DFT results

Calculations on Nd₅Co₇BH₉ [P4/nmm] with DFT-r2SCAN yield a formation enthalpy of -0.47 eV per atom.
With r2SCAN+rVV10, we obtain for Mn₇Rh₈Sb [Pm3̄m] a calculated E_gap of 0.00 eV.
Calculations on Ni3Fe2SnO8 [P2/m] with r2SCAN+U yield a largest site-resolved magnetic moment of 3.69 μ_B, a spontaneous magnetization of 0.00 T and an energy of the lowest non-ferromagnetic order relative to the ferromagnetic state of -111.3 meV per magnetic atom.
With r2SCAN+rVV10, we obtain for MnPo₂ [P3̄m1] a calculated E_gap of 0.00 eV.
With r2SCAN+rVV10, we obtain for Y₂ZrGeSe₆ [P2₁/c] (NM calculation) a formation enthalpy of -1.54 eV per atom.
Calculations on CrRu₄Ga₂Al [I4₁/amd] with DFT-r2SCAN yield a ρ of 9.66 g/cm3, a decomposition energy ΔEd (compound minus competing phases) of 0 meV per atom, a cohesive energy per atom of 5.11 eV per atom and a density of states at the Fermi level of 0.95 per eV per atom.
With DFT-HSE06, we obtain for SrLa₂Al₂CrO₉ [I4/mmm] a mean atomic volume of 10.9 Å^3/atom.
With DFT-r2SCAN, we obtain for CaLa₂IrO₆ [C2/c] a formation enthalpy of -2.73 eV per atom.
Calculations on perovskite CaPbO₃ with G0W0 from r2SCAN, before the exciton yield a calculated Eg (G0W0, no excitonic correction) of 1.93 eV.
Calculations on LaSbTe₃ [Ama2] with r2SCAN+rVV10 yield a formation enthalpy of -1.00 eV per atom.
Calculations on CuSnOF₇ [P1̄] with r2SCAN+rVV10 (remark: the magnetic order is undecided) yield a net magnetic moment μ of 0.15 μB/atom.
With DFT-r2SCAN, we obtain for NbMoO₂ [Pmn2₁] a ρ of 7.23 g/cm3, a decomposition energy ΔEd (compound minus competing phases) of 138 meV per atom, a cohesive energy per atom of 6.39 eV per atom and a density of states at the Fermi level of 0.43 per eV per atom.
With DFT-r2SCAN, we obtain for Li5BiO [P21/c] a formation enthalpy of -1.19 eV per atom.
With DFT-r2SCAN, we obtain for rock-salt CaO [Fm3̄m] a net magnetic moment μ of 0.00 μB/atom.
With PET-MAD, harmonic, on a structure that the potential relaxed and DFT didn't, we obtain for InSiPS2 [P63mc] a lowest Γ-point optical phonon frequency from a machine-learned potential (negative if imaginary) of 32 1/cm, a highest zone-centre mode wavenumber from an ML force field neglecting LO/TO splitting of 557 1/cm, a lowest cell-doubling zone-boundary phonon frequency (MLIP, imaginary modes shown as negative) of 33 1/cm, a largest imaginary phonon frequency from a machine-learning potential (given as negative, 0 if none) of 0 1/cm, a maximum phonon frequency (machine-learning potential) of 568 1/cm and a MLIP-predicted mean phonon wavenumber of 255 1/cm.
With AFQMC on cohesion (against r2SCAN+rVV10), we obtain for WO₂ [P6₃/mmc] a change in cohesive energy on going from DFT to auxiliary-field QMC of -0.07 eV per atom.
With r2SCAN+rVV10, we obtain for CTeO5 [C2/m] a ρ of 4.16 g/cm3, a decomposition energy ΔEd (compound minus competing phases) of 168 meV per atom and a cohesive energy per atom of 4.50 eV per atom.
With r2SCAN+U, we obtain for SrCr₂O₄ [Pmmn] a formation enthalpy of -2.66 eV per atom.
Calculations on chalcopyrite CdSiAs₂ [I4̄2d] with DFT-r2SCAN yield a high-frequency dielectric constant ε∞ (r2SCAN) of 11.40. When it is measured, the electronic permittivity is 11.6 (in the basal plane).
Calculations on the (001) facet of Lu₂Fe₃CoSi₄ [P4/nmm] with DFT-r2SCAN yield a surface formation energy of 1.99 J m⁻².
Calculations on the (201) facet of Nb₆NiAl [Pm3̄] with DFT-r2SCAN yield an E_vac − EF of 4.08 eV.
Calculations on Sr₂MgRhO₆ [I4/m] with DFT-HSE06 yield a calculated E_gap of 1.12 eV.
Calculations on LaGa₂ [I4₁/amd] (NM calculation) with DFT-r2SCAN yield a ρ of 6.47 g/cm3, a cohesive energy per atom of 4.00 eV per atom and a density of states at the Fermi level of 0.574 per eV per atom.
With r2SCAN+rVV10, we obtain for WSi₂O₇ [C2] a decomposition energy ΔEd (compound minus competing phases) of 16 meV per atom.
With DFT-HSE06, we obtain for BiB₃O₆ [C2] (remark: relaxed again to a b axis 13% longer than its try's) a bulk modulus calculated with the HSE06 hybrid functional of 53 GPa, a HSE06 shear modulus G of 29 GPa and a HSE06 Young's modulus of 73 GPa. In experiments on it, the bulk modulus is 38 GPa (high-pressure powder XRD).
With DFT-r2SCAN, we obtain for VMoC₂ [R3̄m] a formation enthalpy of -0.28 eV per atom.
Calculations on the (010) facet of ScGaAl₂O₆ [Pna2₁] with DFT-r2SCAN yield a surface formation energy of 1.79 J m⁻².
Calculations on the (110) surface of Mn4Al2B4O12Te [I-42m] with r2SCAN+U yield a surface formation energy of 0.80 J m⁻².
With DFT-r2SCAN, we obtain for Co₇Ni₂Al [P4/mmm] a shear modulus of 90 GPa and a Young's modulus E of 234 GPa.
With DFT-r2SCAN, we obtain for CaLa₃Mg₅ [I4₁/amd] a mean atomic volume of 30.8 Å^3/atom.
With DFT-r2SCAN, we obtain for CuBS₂ [I4̄2d] a K0 of 123 GPa.
Calculations on Cs2Cd5Te6 [P-4m2] with HSEsol yield a calculated E_gap of 1.24 eV.